Computed values

NaGaAs [C2/m] by MS0 -> V/N 23 Å3/atom
Al₄SiC₄ [P6₃mc], +3% axial strain along [11̄00] at fixed cross-section by PBE0 -> calculated VBM–CBM gap 2.5 eV [lab value: unstrained Al4SiC4 (hexagonal, P63mc): band gap = 2.4 eV (single crystal, UV-Vis-NIR transmittance)]
Y₃LuO₆ [P3m1] by DFT (LDA) -> calculated direct gap Eg,dir 4.239 eV
Lu₂TeSeH₂ [P6̄m2], 2/2 superlattice by PET-OMat-S (machine-learned potential) -> V/N 17 Å3/atom
AuIn₃Sb₂Te₂ [P4̄m2] by DFT-r2SCAN -> minimum optical phonon frequency ω_min at the Γ point (imaginary modes negative) 17.93 cm⁻¹
InAl2N3 [P-3m1], at 1.5 GPa by ωB97X -> calculated VBM–CBM gap 8.7 eV
TiSi₃O₈ [P2/m] by DFT-r2SCAN -> mass per unit volume 4.272 g/cm^3, mean nearest-neighbour distance 1.795 Å, a-axis length 4.285 Å, unit-cell parameter b 2.728 Å, cell length c 8.649 Å, ∠(a, c) of the conventional cell 90.11 deg
TiCuAl₅ [P4/mmm] by DFT-PBEsol (remark: without LO-TO splitting) -> ω_max(Γ) 350 cm⁻¹